DFT results

With HSE06, we obtain for TiPt4Al in Cmmm, orthorhombic (remark: without LO-TO splitting) a highest zone-center phonon of 367 cm-1.
Calculations on TaHfInC in P-6m2 with PET-MAD-S 1.6 (machine-learned potential) yield a formation energy of -0.66 eV/atom.
With HSE06, we obtain for ZnSiP2 in Cm, monoclinic a density of 3.369 g/cm³, a mean distance to the nearest neighbour of 2.259 Å, a lattice constant a of 12.48 Å, a lattice constant b of 3.747 Å, a lattice constant c of 6.634 Å and a β of the conventional cell of 99.01 °. In experiments on ZnSiP2 (I-42d), the density is 3.39 g/cm³ (X-ray).
Calculations on KLaO2 in P63/mmc with HSE06 (remark: doubtful) yield a hole mass (harmonic mean over directions) of 1.764 m_e.
Calculations on Bi2Sb2S3Te3 in R-3m, rhombohedral (sheared by +2.25% between the [1-100] and [0001] axes) with rVV10 yield a lowest optical phonon at the zone centre (negative if imaginary) of 15.63 cm⁻¹.
With r2SCAN, we obtain for CsCl-type RuSi in Pm-3m, cubic a formation energy of -0.65 eV/atom. In the lab, RuSi (phase not stated) shows a formation enthalpy of -67 kJ/mol (298 K).
With SCAN+rVV10, we obtain for VHfS3Se in P3m1 a formation energy of -1.35 eV/atom.
With BEEF-vdW, we obtain for MgAg2SiSe4 in I-42m, tetragonal (remark: without LO-TO splitting) a highest zone-center phonon of 392 cm-1.
Calculations on VPtGa in F-43m, cubic (in the unit cell of TaPtGa) with SCAN yield a calculated band gap of 0.62 eV.
With HISS, we obtain for BC8 Si a volume of 18.1 Å³/atom. In experiments on Si (Ia-3), the volume is 18.26 Å³/atom (diffraction).
With PBEsol, we obtain for Sr6PbO8 in Fm-3m, cubic a bulk modulus of 87 GPa.
Calculations on FeC2N2S2 in P-1 with PET-OMat-S (machine-learned potential) (remark: doubtful: it includes the strain energy of another functional's geometry) yield a formation energy of 0.15 eV/atom.
With MN12-SX, we obtain for SrZrPd2 in P4/mmm a density of states within about 0.2 eV of the Fermi level of 0.523 states/eV per atom.
With HSE06, we obtain for Nb3W2Mo4 in P-3m1, trigonal a calculated band gap of 0.00 eV.
With PET-OMat-S (machine-learned potential), we obtain for ordered AlP0.5Sb0.5 in C2/m, monoclinic (in the unit cell of Ga2PSb) (remark: without LO-TO splitting) a highest zone-center phonon of 302 cm-1.
With PBEsol, we obtain for AlB2-type ScB2 in P6/mmm, hexagonal (biaxial ε∥ = -1.6%, (0001) plane) a calculated band gap of 0.00 eV. When unstrained ScB2 (P6/mmm) is measured, the band gap is 0 eV (a metal, no gap).
With SCAN+rVV10, we obtain for SnP in C2/m, monoclinic a volume of 25.6 Å³/atom.
Calculations on TiO3 in P6_3/mmc, hexagonal with HSE06 yield a volume of 13.7 Å³/atom.
Calculations on Ba2CaNbO6 in C2/m, monoclinic with r2SCAN yield a formation energy of -2.98 eV/atom.
With PBEsol, we obtain for Cd3MgSSe3 in Pm, monoclinic a formation energy of -0.76 eV/atom.
With HSE06, we obtain for WMnNiAl in F-43m, cubic a density of states within about 0.2 eV of the Fermi level of 0.628 states/eV per atom and a mean Fermi velocity of 4.185 10⁵ m/s.
Calculations on K2CrOCl5 in Cm, monoclinic with HSE06 yield a volume of 28.0 Å³/atom.
With HSEsol+SOC, we obtain for ordered Mg0.5Zn0.5Te in I-42d, tetragonal (biaxial ε∥ = -1%, (110) plane) a lowest optical phonon at the zone centre (negative if imaginary) of 53.96 cm⁻¹.
With SevenNet-l3i5 (machine-learned potential), we obtain for La6BiAsO12 in R-3 a bulk modulus of 104 GPa.
Calculations on Rb2LiIrI6 in P-3m1, trigonal (external pressure of 1 GPa) with HSE06 yield a change in volume of -9.064 %.
With r2SCAN+D3(BJ), we obtain for CaGaGeH in P3m1, trigonal a volume of 17.2 Å³/atom. Experimentally, CaGaGeH (P3m1) has a volume of 17.90 Å³/atom (diffraction).
With HSEsol, we obtain for Ca2PtPd in Fm-3m, cubic a lowest optical phonon at the zone centre (negative if imaginary) of 67.68 cm⁻¹.
Calculations on TiRu4Zn2Ge in P4/mmm, tetragonal with r2SCAN yield a density of 10.02 g/cm³, a mean distance to the nearest neighbour of 2.589 Å, a lattice constant a of 4.242 Å, a lattice constant c of 6.039 Å and a mean distance from the Ti site to its 14 nearest neighbours of 2.793 Å.
Calculations on Sc4Sb3Se in Cmmm, orthorhombic with HSE06 yield a calculated band gap of 0.00 eV.
With PET-OMat-S (machine-learned potential), we obtain for SrGa2B2N in I4/mmm, tetragonal (external pressure of 5 GPa) a volume of 13.3 Å³/atom.
Calculations on Ga3AlN2As2 in Cm, monoclinic with r2SCAN yield a formation energy of -0.31 eV/atom.
With r2SCAN+D3(BJ), we obtain for Nb2SiGeSe2 in P-4m2, tetragonal a volume of 18.6 Å³/atom.